Calculated properties

formula; symmetry; system; measured; method; remark; result
Br6GeMn2; P-31m, trigonal; -; -; rev-vdW-DF2; -; "crystal density 4.455 g/cm^3; average nearest-neighbor distance ⟨dNN⟩ 2.702 Å; a-axis lattice constant 6.763 Å; cell length c 6.228 Å; average nearest-neighbor distance at the 3-coordinate Br site 2.728 Å"
Y2ScAlN4; Pmm2; -; -; HSE06; -; "crystal density 5.175 g/cm^3; average nearest-neighbor distance ⟨dNN⟩ 2.215 Å; a-axis lattice constant 3.218 Å; unit-cell edge length b 4.715 Å; cell length c 6.469 Å; average nearest-neighbor distance at the 6-coordinate Al site 2.226 Å"
ScSiTe3; R-3; -; a = 7.006, c = 21.292 Å (hexagonal); HSE06+D3; -; "crystal density 4.890 g/cm^3; average nearest-neighbor distance ⟨dNN⟩ 2.551 Å; a-axis lattice constant 6.997 Å; cell length c 21.91 Å; avg. 1NN shell distance (Te site) 2.506 Å"
Co7Ti; Fm-3m, cubic; (001)-plane biaxial strain: -0.75%; -; PBEsol; -; "crystal density 8.970 g/cm^3; average nearest-neighbor distance ⟨dNN⟩ 2.456 Å; shortest bond length from Ti to its first coordination sphere 2.456 Å; maximum distance from Ti to its first-shell neighbors 2.477 Å; strain perpendicular to the (001) plane 0.901 %"
P2Pt8Sb; C2/m, monoclinic; -; -; r²SCAN; -; "crystal density 16.32 g/cm^3; average nearest-neighbor distance ⟨dNN⟩ 2.386 Å; a-axis lattice constant 7.463 Å; unit-cell edge length b 13.56 Å; cell length c 3.647 Å; β angle of the conventional unit cell 105.9 °"
Cu2Ge; Pnma, orthorhombic; -; -; r²SCAN; -; "crystal density 8.481 g/cm^3; average nearest-neighbor distance ⟨dNN⟩ 2.563 Å; a-axis lattice constant 5.191 Å; unit-cell edge length b 3.727 Å; cell length c 8.085 Å; minimum Cu–neighbor distance d_min 2.560 Å"
ordered Ge0.5Si0.5O2; Cc, monoclinic; -; -; r²SCAN; -; "crystal density 2.476 g/cm^3; average nearest-neighbor distance ⟨dNN⟩ 1.655 Å; a-axis lattice constant 9.822 Å; unit-cell edge length b 10.41 Å; cell length c 9.750 Å; β angle of the conventional unit cell 117.6 °"
Cr2MoS2Se4; P3m1, trigonal; -; -; r2SCAN+rVV10; -; "crystal density 5.571 g/cm^3; average nearest-neighbor distance ⟨dNN⟩ 2.410 Å; a-axis lattice constant 3.189 Å; cell length c 19.63 Å; average nearest-neighbor distance at the 6-coordinate Cr site 2.412 Å"
PbS5Sn4; R-3m, rhombohedral; -; "PbS5Sn4 (montesite): density = 5.66 g/cm³ (natural, massive; species status uncertain)"; r²SCAN; -; "crystal density 5.609 g/cm^3; average nearest-neighbor distance ⟨dNN⟩ 2.913 Å; a-axis lattice constant 4.131 Å; cell length c 50.62 Å; average nearest-neighbor distance at the 6-coordinate S site 2.922 Å"
AsMnNaO4; I-4, tetragonal; -; -; PBEsol; -; "crystal density 3.290 g/cm^3; average nearest-neighbor distance ⟨dNN⟩ 1.849 Å; a-axis lattice constant 5.004 Å; cell length c 8.740 Å; average nearest-neighbor distance at the 4-coordinate Mn site 1.994 Å"
AuPdSc; P4/mmm, tetragonal; -; -; r²SCAN; -; "crystal density 10.94 g/cm^3; average nearest-neighbor distance ⟨dNN⟩ 2.846 Å; a-axis lattice constant 3.471 Å; cell length c 8.779 Å; average nearest-neighbor distance at the 10-coordinate Pd site 2.868 Å"
F4K2Mn; Fmmm, orthorhombic; -; F4K2Mn (K2NiF4 type, I4/mmm): density = 3 g/cm³ (pycnometry); PBEsol; -; "crystal density 3.038 g/cm^3; average nearest-neighbor distance ⟨dNN⟩ 2.225 Å; a-axis lattice constant 5.905 Å; unit-cell edge length b 5.906 Å; cell length c 13.11 Å; average nearest-neighbor distance at the 9-coordinate K site 2.854 Å"
LuHfZr2N4; P2/m; -; -; PBEsol; -; "crystal density 10.31 g/cm^3; average nearest-neighbor distance ⟨dNN⟩ 2.270 Å; a-axis lattice constant 5.593 Å; unit-cell edge length b 3.228 Å; cell length c 5.597 Å; β angle of the conventional unit cell 109.4 °"
BaO6Sr2Zn3; C2, monoclinic; -; -; HSE06; -; "crystal density 5.304 g/cm^3; average nearest-neighbor distance ⟨dNN⟩ 2.076 Å; a-axis lattice constant 10.03 Å; unit-cell edge length b 5.708 Å; cell length c 6.613 Å; β angle of the conventional unit cell 90.78 °"
CoFeSiZr; P4_222, tetragonal; -; -; PBEsol; -; "crystal density 7.575 g/cm^3; average nearest-neighbor distance ⟨dNN⟩ 2.464 Å; a-axis lattice constant 6.016 Å; cell length c 5.672 Å; avg. 1NN shell distance (Zr site) 2.729 Å"
ZrTa2Ti3Sn3; Amm2; -; -; r²SCAN; -; "crystal density 9.019 g/cm^3; average nearest-neighbor distance ⟨dNN⟩ 2.761 Å; a-axis lattice constant 3.806 Å; unit-cell edge length b 12.67 Å; cell length c 7.278 Å; average nearest-neighbor distance at the 11-coordinate Ta site 3.059 Å"
NNi8; Fm-3m, cubic; +1.5% axial strain in the [001] direction; -; PBEsol; -; "crystal density 8.867 g/cm^3; average nearest-neighbor distance ⟨dNN⟩ 1.982 Å; shortest bond length from N to its first coordination sphere 1.829 Å; maximum distance from N to its first-shell neighbors 1.843 Å; average transverse strain -0.543 %"
CsF6Rb2Rh; Fm-3m, cubic; -; -; HSE06; -; "crystal density 4.092 g/cm^3; average nearest-neighbor distance ⟨dNN⟩ 2.331 Å; a-axis lattice constant 9.455 Å; average nearest-neighbor distance at the 6-coordinate Cs site 2.752 Å"
CO; Fm-3m, cubic; -; CO (solid): density = 929 kg/m³ (65 K); rev-vdW-DF2; -; "crystal density 2.984 g/cm^3; average nearest-neighbor distance ⟨dNN⟩ 1.983 Å; a-axis lattice constant 3.965 Å; minimum C–neighbor distance d_min 1.983 Å"
Ba2FeO6Ta; Fm-3m, cubic; P4/mmm ordering, 100% unlike pairs; -; r²SCAN; not the ground state; "crystal density 7.541 g/cm^3; average nearest-neighbor distance ⟨dNN⟩ 2.181 Å; a-axis lattice constant 8.118 Å"
Al3AsGa4P6; R3m, rhombohedral; -; -; r²SCAN; -; "crystal density 3.561 g/cm^3; average nearest-neighbor distance ⟨dNN⟩ 2.369 Å; a-axis lattice constant 3.882 Å; cell length c 66.55 Å; average nearest-neighbor distance at the 4-coordinate Al site 2.371 Å"
GeMg2Te4; I-42m, tetragonal; -; -; HSE06; -; "crystal density 4.254 g/cm^3; average nearest-neighbor distance ⟨dNN⟩ 2.649 Å; a-axis lattice constant 6.602 Å; cell length c 11.31 Å; average nearest-neighbor distance at the 4-coordinate Ge site 2.588 Å"
ScAuP2Se6; P-31c; -; -; r2SCAN+D3(BJ); -; "crystal density 5.385 g/cm^3; average nearest-neighbor distance ⟨dNN⟩ 2.310 Å; a-axis lattice constant 6.435 Å; cell length c 13.37 Å; average nearest-neighbor distance at the 6-coordinate Au site 2.876 Å"
Al2CS; R-3m, rhombohedral; -; -; r²SCAN; -; "crystal density 3.392 g/cm^3; average nearest-neighbor distance ⟨dNN⟩ 2.207 Å; a-axis lattice constant 3.187 Å; cell length c 16.36 Å; average nearest-neighbor distance at the 6-coordinate Al site 2.307 Å"
CaAs; F-43m; -; -; r²SCAN; -; "crystal density 2.526 g/cm^3; average nearest-neighbor distance ⟨dNN⟩ 2.907 Å; a-axis lattice constant 6.712 Å; minimum Ca–neighbor distance d_min 2.907 Å"
Se2Sn2Te5Zn5; R3m, rhombohedral; -; -; r²SCAN; -; "crystal density 5.235 g/cm^3; average nearest-neighbor distance ⟨dNN⟩ 2.645 Å; a-axis lattice constant 4.254 Å; cell length c 82.58 Å; average nearest-neighbor distance at the 4-coordinate Sn site 3.048 Å"
CO2; Fm-3m, cubic; P = 4 GPa; CO2 (solid, Pa-3) at ambient pressure: density = 1.565 g/cm³ (193 K); r2SCAN+rVV10; -; "crystal density 3.386 g/cm^3; average nearest-neighbor distance ⟨dNN⟩ 1.914 Å; minimum C–neighbor distance d_min 1.914 Å"
Ge2MgO5; Cmcm, orthorhombic; -; -; HSE06; -; "crystal density 4.919 g/cm^3; average nearest-neighbor distance ⟨dNN⟩ 1.853 Å; a-axis lattice constant 3.585 Å; unit-cell edge length b 9.686 Å; cell length c 9.704 Å; average nearest-neighbor distance at the 6-coordinate Ge site 1.916 Å"
NaInAsH; P63mc; -; -; PBEsol; -; "crystal density 4.268 g/cm^3; average nearest-neighbor distance ⟨dNN⟩ 2.197 Å; a-axis lattice constant 4.209 Å; cell length c 10.84 Å; avg. 1NN shell distance (In site) 1.818 Å"
AuPd2Tl; Pm-3m, cubic; -; -; r²SCAN; -; "crystal density 14.62 g/cm^3; average nearest-neighbor distance ⟨dNN⟩ 2.817 Å; a-axis lattice constant 6.534 Å"
NiO2Pr; P4/mmm, tetragonal; -; a = 3.94, c = 3.284 Å (infinite-layer tetragonal, 300 K, powder XRD); PBEsol; -; "crystal density 8.129 g/cm^3; average nearest-neighbor distance ⟨dNN⟩ 2.067 Å; a-axis lattice constant 3.845 Å; cell length c 3.200 Å; average nearest-neighbor distance at the 8-coordinate Pr site 2.501 Å"
Co3Fe2Mn4; C2/m, monoclinic; -; -; PBEsol; doubtful; "crystal density 9.251 g/cm^3; average nearest-neighbor distance ⟨dNN⟩ 2.407 Å; a-axis lattice constant 7.684 Å; unit-cell edge length b 3.442 Å; cell length c 7.280 Å; β angle of the conventional unit cell 108.6 °"